DFT results

Compound  Space group  Case  Method  V/N [A^3/atom]  experiment
HfNiSi2  Pmn21  -  TM  13.7  -
AgMgSn$_2$  P4/mmm, tetragonal  -  DFT (PBEsol)  22.0  -
zinc monoselenide  P4$_2$/mnm, tetragonal  -  r2SCAN+D3(BJ)-ATM  23.6  ZnSe (F-43m): volume 22.55 Å³/atom (diffraction)
Al$_3$Cd$_2$La$_6$Zn  Cmmm, orthorhombic  -  DFT (PBEsol)  26.9  -
AgAl$_2$CuMg$_2$  C2/m, monoclinic  -  optB86b-vdW  16.9  -
C$_2$In$_2$WZr$_3$  P3m1, trigonal  -  r2SCAN+SOC  17.3  -
β-PbO  Pbcm  -  SCAN+rVV10  19.0  volume 19.22 Å³/atom (diffraction)
tungsten(IV) oxide  Fm$\bar{3}$m, cubic  -  DFT-LDA  9.6  WO2 (P21/c): volume 11.09 Å³/atom (diffraction)
Zr2S4Br3Cl  P1  -  SevenNet-l3i5+D3(BJ) (machine-learned potential)  24.9  -
metallic silver  -  (111)-plane biaxial strain: +1.5%  SCC-DFTB (tight binding)  19.5  unstrained Ag (Fm-3m): volume 16.87 Å³/atom (diffraction)
AtBiS  P2$_1$/m, monoclinic  +4.5% strain applied along the [100] axis  PET-MAD-S 1.6+D3(BJ) (machine-learned potential)  36.0  -
GaNb  Cmcm, orthorhombic  -  r2SCAN meta-GGA  16.5  -